DFT results

crystal, space group, method, result, measured
Sr4N2IF, "R-3m, rhombohedral", r2SCAN meta-GGA, net magnetic moment 0.00 μB/atom, -
Sc2InC, "R-3m, rhombohedral", r2SCAN meta-GGA, formation energy -0.68 eV/atom, -
Sr3GeS4, "R3m, rhombohedral", r2SCAN meta-GGA, "hole mass in the heaviest direction 0.53 mₑ; holes' distance to the next band at their edge 2.30 eV; electrons' least distance to the next band, among the states near their edge 0.66 eV; holes' least distance to the next band, among the states near their edge 2.14 eV", -
GaPBr, "P-3m1, trigonal", r2SCAN+rVV10, net magnetic moment 0.00 μB/atom, -
Tl2AgCuS2, "P21/c, monoclinic", "r2SCAN, of the electrons alone, at long wavelengths", refractive index 3.044; birefringence 0.082, -
Li3Tl, Fm-3m, r2SCAN meta-GGA, volume 18.3 Å³/atom, volume = 18.55 Å³/atom (diffraction)
Cs2Ti3O7, "P-421m, tetragonal", r2SCAN+rVV10, volume 19.4 Å³/atom, -
PbSn2GeS4, "Pmc21, orthorhombic", r2SCAN meta-GGA, density 5.32 g/cm³; energy above competing phases 35 meV/atom; cohesive energy 3.60 eV/atom, -
LiW2O6, "Immm, orthorhombic", r2SCAN meta-GGA, density 7.59 g/cm³; energy above competing phases 5 meV/atom; cohesive energy 6.17 eV/atom; states at Fermi level 0.16 per eV per atom, -
Sr3GeNb2O10, "Cmcm, orthorhombic", "r2SCAN, of the electrons alone, at long wavelengths", refractive index 2.127; birefringence 0.098, -
RbBrCl4, C2/m, r2SCAN+rVV10, volume 30.4 Å³/atom, -
NiCr2Se2S2, "C2/m, monoclinic", r2SCAN+rVV10, mean electron effective mass 0.83 m_e, -
KNaAsP2, Fmmm, r2SCAN+rVV10, formation energy -0.48 eV/atom, -
ReOsB4, "Pmma, orthorhombic", r2SCAN meta-GGA, density 12.88 g/cm³; energy above competing phases -32 meV/atom; cohesive energy 7.11 eV/atom; states at Fermi level 0.13 per eV per atom, -
CaO, "P63/mmc, hexagonal", r2SCAN+rVV10, density 3.41 g/cm³; energy above competing phases 48 meV/atom; cohesive energy 5.76 eV/atom, "CaO (Fm-3m): density = 3.4 g/cm³ (298 K), cohesive energy = 5.55 eV per atom"
CsLaNb2O7, "Pmc21, orthorhombic", r2SCAN meta-GGA, volume 15.6 Å³/atom, "CsLaNb2O7 (P4/mmm): volume = 15.49 Å³/atom (296 K, diffraction)"
La2CI, "P63/mmc, hexagonal", r2SCAN meta-GGA, "spin polarisation of the current, negative for the minority spin 0.0 %; lowest plasma frequency of any direction 0.55 eV; highest plasma frequency of any direction 3.40 eV; resistivity times mean free path 25.4 10⁻¹⁶ Ω m²; resistivity times mean free path, along the best axis 17.1 10⁻¹⁶ Ω m²; resistivity times mean free path, along the worst axis 705.4 10⁻¹⁶ Ω m²", -
TaNbSe2Br2, "Pmn21, orthorhombic", r2SCAN meta-GGA, "hole mass in the heaviest direction 1.35 mₑ; holes' distance to the next band at their edge 0.85 eV; electrons' least distance to the next band, among the states near their edge 0.00 eV; holes' least distance to the next band, among the states near their edge 0.22 eV; mean hole mass within the layers in r2SCAN 0.63 mₑ", -
AlSbO3, "R-3, rhombohedral", "G₀W₀@r2SCAN, before the exciton", "calculated band gap by G0W0, before the exciton 4.98 eV", -
ZnBe2S3, "Cmc21, orthorhombic", r2SCAN meta-GGA, density 3.11 g/cm³; energy above competing phases 14 meV/atom; cohesive energy 4.12 eV/atom, -
2H-MoSeS, "P63mc, hexagonal", r2SCAN+rVV10, net magnetic moment 0.00 μB/atom, -
CsAc2CuTeS3, "Cmcm, orthorhombic", r2SCAN meta-GGA, formation energy -1.83 eV/atom, -
Ba3Zr2O7, I4/mmm, "r2SCAN with independent particles and HSE06's gap, at 589 nm", "birefringence at 589 nm, if that lies below the direct gap 0.033; refractive index at 589 nm, if that lies below the direct gap 2.04", -
Li2PtH2, "Immm, orthorhombic", the learned potential PET-MAD (at r2SCAN's structures), formation energy by a learned potential -0.557 eV per atom; height above the mixture of other formulas by a learned potential -30 meV per atom; pressure by a learned potential at DFT's cell 0.2 GPa, -